crystal, space group, theory, remark, bulk over shear modulus, longitudinal sound speed [km/s], transverse sound speed [km/s], mean sound speed [km/s], Debye temperature [K], minimum lattice thermal conductivity [W/(m K)], expt.
LiDyP₄O₁₂, C2/c, DFT-r2SCAN, -, 1.59, 5.56, 3.25, 3.61, 466, 1.3, -
Ag₂MnFe₂(PO₄)₃, C2/c, r2SCAN+U, -, 2.68, 6.30, 3.14, 3.53, 467, 1.4, -
BiRuO₄, C2/c, DFT-r2SCAN, -, 1.63, 4.75, 2.76, 3.06, 393, 1.1, -
orthorhombic Sb2Se3, Pnma, r2SCAN+rVV10, -, 2.10, 2.51, 1.35, 1.51, 145, 0.30, Debye temperature = 240 K (80 K)
Chevrel-phase NdMo₆S₈, -, DFT-r2SCAN, "metallic, and in good metals electrons carry most of the heat", 1.91, 5.19, 2.88, 3.21, 361, 0.87, -
SnO₂, I4/m, DFT-r2SCAN, -, 3.02, 5.35, 2.56, 2.88, 347, 0.95, "SnO2 (P42/mnm): mean speed of sound = 4.184 km/s (polycrystal, ultrasonic); SnO2 (rutile, P42/mnm): longitudinal speed of sound = 7.02 km/s, transverse speed of sound = 3.818 km/s (298 K, Hill average from single-crystal constants, ultrasonic pulse), Debye temperature = 554.8 K (298 K, from elastic constants, Hill average of measured single-crystal constants)"
NaSb₃F₁₀, P6₃, DFT-r2SCAN, -, 1.88, 2.99, 1.67, 1.86, 219, 0.55, -
Ba2YOsO6, Fm-3m, DFT-r2SCAN, -, 1.81, 6.02, 3.40, 3.78, 459, 1.2, -
Sc₄Co₃Pt, Pmmm, DFT-r2SCAN, "metallic, and in good metals electrons carry most of the heat", 1.72, 5.32, 3.05, 3.39, 399, 0.99, -
Ti₂Ta₂NbB₆, Cmmm, DFT-r2SCAN, "metallic, and in good metals electrons carry most of the heat", 1.18, 8.03, 5.06, 5.57, 760, 2.1, -
Zr6Co7Al16, Fm-3m, DFT-r2SCAN, "metallic, and in good metals electrons carry most of the heat", 1.38, 7.12, 4.33, 4.78, 578, 1.4, -
CsGd₂Ag₃Se₅, Cmcm, r2SCAN+rVV10, -, 2.10, 3.42, 1.84, 2.06, 206, 0.45, -
Sc₅RhAg₄, P4/mmm, DFT-r2SCAN, "metallic, and in good metals electrons carry most of the heat", 3.09, 4.63, 2.20, 2.47, 275, 0.70, -
CrMnCoGe, F-43m, DFT-r2SCAN, "metallic, and in good metals electrons carry most of the heat", 1.64, 5.34, 3.10, 3.44, 440, 1.2, -
Ba₄P₂O, I4/mmm, r2SCAN+rVV10, -, 1.93, 4.07, 2.25, 2.51, 237, 0.48, -
C₁₈H₁₈CoN₄O₆, P-1, r2SCAN+rVV10, -, 2.82, 4.40, 2.16, 2.43, 343, 1.1, -